Lattice constant c, by material and method

Mn2B (I4/mcm). In the lab it is 4.21 Å (CuAl2 type (C16)) and 4.208 Å (CuAl2 type, X-ray diffraction). Calculations give 4.062 Å with DFT (PBEsol) and 4.07 Å with r2SCAN meta-GGA.

YFe4Si2 (P42/mnm). Measurements give 3.777 Å (polycrystal, 100 K, neutron powder diffraction). Calculations give 3.685 Å with DFT (PBEsol).

YbBi2O4I (P4/mmm). In the lab it is 9.505 Å (tetragonal P4/mmm, 30 K, time-of-flight neutron powder diffraction) and 9.548 Å (diffraction). Calculations give 9.716 Å with r2SCAN meta-GGA.

NbMoN (P4/nmm). Experiment gives 7.799 Å. Calculations give 7.797 Å with r2SCAN meta-GGA.

Ba2PBr (R-3m). Measurements give 23.38 Å (anti-α-NaFeO2 type). Calculations give 23.33 Å with DFT (PBEsol).

MgRh6P4 (P-6m2). Experiment gives 3.519 Å (X-ray diffraction). Calculations give 3.533 Å with r2SCAN meta-GGA and 3.516 Å with DFT (PBEsol).

Mo3TlTe3 (P63/m). In the lab it is 4.591 Å, 4.594 Å, 4.583 Å (Tl2Mo6Se6 type, single crystal, X-ray diffraction) and 4.59 Å. Calculations give 4.56 Å with DFT (PBEsol) and 4.609 Å with DFT (PBE).

Ba2La2CoTe2O12 (R-3). In the lab it is 27.517 Å (5 K, powder neutron diffraction) and 27.585 Å (295 K, powder X-ray diffraction). Calculations give 27.73 Å with r2SCAN meta-GGA and 27.76 Å with HSE06 hybrid DFT.

D023 MnPd3. Measurements give 15.496 Å (diffraction). Calculations give 15.67 Å with DFT (PBE) and 15.6 Å with r2SCAN meta-GGA.

tetragonal Rb2TeI6. Measurements give 11.81 Å. Calculations give 12.32 Å with HSE06 hybrid DFT and 12.32 Å with r2SCAN meta-GGA.

CoSnF6 (R-3). Measurements give 13.93 Å (powder, uncertain last digit). Calculations give 13.77 Å with DFT (PBEsol), 13.77 Å with HSE06 hybrid DFT and 13.82 Å with r2SCAN meta-GGA.

β-HfNBr. In the lab it is 29.294 Å (single crystal, single-crystal X-ray diffraction). Calculations give 29.2 Å with PBE+D3(BJ) and 29.34 Å with r²SCAN+D3(BJ).